{"formula": "V4Cd5O12", "sg": "C2/c", "case": "on the lattice of V4Mn5O12", "xc": "DFT-HSE06", "largest spin moment on one atom [μB]": 1.613}
{"formula": "Ru2Ni3PtAl6", "sg": "P4/mmm", "xc": "PET-OMat-S (machine-learned potential)", "lowest optical phonon at the zone centre (negative if imaginary) [cm⁻¹]": 60.05}
{"formula": "Hg5Se4Te", "sg": "R3m", "xc": "SevenNet-0 (machine-learned potential)", "formation energy [eV per atom]": -0.20}
{"formula": "strontium vanadium selenide (Sr3V2Se7)", "sg": "I4/mmm", "xc": "DFT-r2SCAN", "magnetic moment [μB per atom]": 0.19}
{"formula": "β-TeO2", "case": "ε_[001] = +1.6%, uniaxial", "xc": "PET-OMat-S+D3(BJ) (machine-learned potential)", "volume [Å³ per atom]": 15.3, "measured": "unstrained TeO2 (Pbca): volume 15.36 Å³/atom (diffraction)"}
{"formula": "Al5In2P6As", "sg": "R3m", "case": "(11-20) biaxial strain, ε = +1.5%", "xc": "PET-OMAD-S (machine-learned potential)", "volume [Å³ per atom]": 22.6}
{"formula": "intermetallic TiPt2Al5", "sg": "P2/m", "xc": "DFT-HSE06", "remark": "without LO-TO splitting", "highest zone-center phonon [cm⁻¹]": 393}
{"formula": "strontium magnesium tin selenide (SrMgSn2Se4)", "sg": "Cmmm", "case": "(100) biaxial strain, ε = +3%", "xc": "LAK", "remark": "doubtful: so small a gap may close between the k-points", "onset of strong absorption (10 per μm) [eV]": 1.305, "reflectance at 589 nm [%]": 43.50, "refractive index at 589 nm": 4.024, "extinction coefficient at 589 nm": 1.802, "refractive index at 193 nm": 1.428, "extinction coefficient at 193 nm": 1.643}